First-principles data

Experiment gives BaMoO4 (I41/a) a volume of 16.67 Å³/atom (298 K, diffraction). At the DFT (PBEsol) level, scheelite-type barium molybdate shows a volume of 16 A^3/atom.